DFT results

cubic YSn3 by DFT-PBE → cell volume per atom 26.4 A^3/atom
rocksalt KI, under 4 GPa pressure by MS2 → cell volume per atom 36.5 A^3/atom; vs expt.: KI (Fm-3m) at ambient pressure: volume 44.09 Å³/atom (diffraction)
rocksalt MgS, uniaxial strain ∥ [110]: -1.5% by DFT-PBEsol → cell volume per atom 17.2 A^3/atom; vs expt.: unstrained MgS (Fm-3m): volume 17.61 Å³/atom (diffraction)
In2PSb [R-3m, No. 166] by DFT (r2SCAN) → cell volume per atom 24.4 A^3/atom
Mo3Ti [Pm-3n, No. 223] by EAM (force field) → cell volume per atom 16.4 A^3/atom
LiAgSb2 [P4/nmm, No. 129] by PET-OMAD-S (machine-learned potential) → cell volume per atom 21.2 A^3/atom
tetragonal TiH2, under 3 GPa pressure by DFT (LDA) → cell volume per atom 6.7 A^3/atom; vs expt.: TiH2 (I4/mmm) at ambient pressure: volume 7.25 Å³/atom (diffraction)
Nb3Ir [Pm-3n, No. 223] by DFT (r2SCAN) → cell volume per atom 17.1 A^3/atom; vs expt.: volume 16.92 Å³/atom (diffraction)
wurtzite AlN [P63mc], -0.5% biaxial strain in the (0001) plane by DFT-PBEsol → cell volume per atom 10.4 A^3/atom; vs expt.: unstrained AlN (P63mc): volume 10.43 Å³/atom (diffraction)
α-AlF3 [R-3c, No. 167], ε_biax = +1.5% in the (0001) plane by DFT-PBEsol → cell volume per atom 11.3 A^3/atom; vs expt.: unstrained AlF3 (R-3c): volume 10.92 Å³/atom (diffraction)
kotulskite (PdTe) [P6_3/mmc, No. 194] by DFT-PBE → cell volume per atom 22.0 A^3/atom; vs expt.: volume 21.17 Å³/atom (diffraction)
LaCu2 [P6/mmm, No. 191], uniaxial strain ∥ [0001]: +0.8% by DFT (LDA) → cell volume per atom 19.3 A^3/atom; vs expt.: unstrained LaCu2 (P6/mmm): volume 20.76 Å³/atom (diffraction)
stishovite (SiO2) [P42/mnm] by BKS (force field) → cell volume per atom 7.6 A^3/atom; vs expt.: volume 7.75 Å³/atom (diffraction)
Ruddlesden-Popper Ba2ZrO4 [I4/mmm, No. 139] by rigid-ion Morse (force field) → cell volume per atom 17.0 A^3/atom; vs expt.: volume 17.16 Å³/atom (diffraction)
α-Sn [Fd-3m] by DFT-PBE → cell volume per atom 37.3 A^3/atom; vs expt.: volume 34.19 Å³/atom (diffraction)
SrAs [P-62m, No. 189] by DFT-PBEsol → cell volume per atom 30.0 A^3/atom
Mg2ZnO3 [I4/mmm, No. 139], ε_biax = +2.25% in the (001) plane by rigid-ion Morse (force field) → cell volume per atom 9.6 A^3/atom
C54 TiSi2 [Fddd, No. 70], uniaxial strain ∥ [010]: -0.75% by DFT-PBE → cell volume per atom 14.1 A^3/atom; vs expt.: unstrained TiSi2 (Fddd): volume 14.14 Å³/atom (diffraction)
Na2ICl [P4/mmm, No. 123] by DFT-PBE → cell volume per atom 29.4 A^3/atom
L10 PdPt [P4/mmm, No. 123] by DFT-PBE → cell volume per atom 15.4 A^3/atom
Sr3PbF8 [Pm-3m, No. 221] by DFT-PBEsol → cell volume per atom 16.2 A^3/atom
vacancy-ordered double perovskite Cs2SnCl6 [Fm-3m, No. 225] by DFT-PBEsol → cell volume per atom 30.8 A^3/atom; vs expt.: volume 30.77 Å³/atom (diffraction)
beta-MoB2 [R-3m] by PET-OMat-S (machine-learned potential) → cell volume per atom 9.2 A^3/atom; vs expt.: MoB2 (P6/mmm): volume 8.36 Å³/atom (diffraction)
hcp Hf by DFT-PBEsol → cell volume per atom 21.5 A^3/atom; vs expt.: volume 22.38 Å³/atom (diffraction)
hcp Cd, under 1 GPa pressure by MS2 → cell volume per atom 20.9 A^3/atom; vs expt.: Cd (P63/mmc) at ambient pressure: volume 21.59 Å³/atom (diffraction)
NaS4I [I4_1/amd, No. 141] by DFT (r2SCAN) → cell volume per atom 29.4 A^3/atom
rocksalt LiCl [Fm-3m, No. 225] by DFT-PBEsol → cell volume per atom 16.2 A^3/atom; vs expt.: volume 17.00 Å³/atom (diffraction)
NaLi3 [Fm-3m] by DFT-PBE → cell volume per atom 24.4 A^3/atom
AlCu [P63/mmc] by DFT-PBEsol → cell volume per atom 15.0 A^3/atom; vs expt.: AlCu (C2/m): volume 14.03 Å³/atom (diffraction)
PtCu3 [Pmmm] by DFT (LDA) → cell volume per atom 11.9 A^3/atom
zincblende GaSb [F-43m, No. 216], under 2 GPa pressure by DFT (LDA) → cell volume per atom 26.8 A^3/atom
GaAlP2 [P3m1, No. 156], uniaxial strain ∥ [0001]: +2% by GFN1-xTB (tight binding) → cell volume per atom 22.2 A^3/atom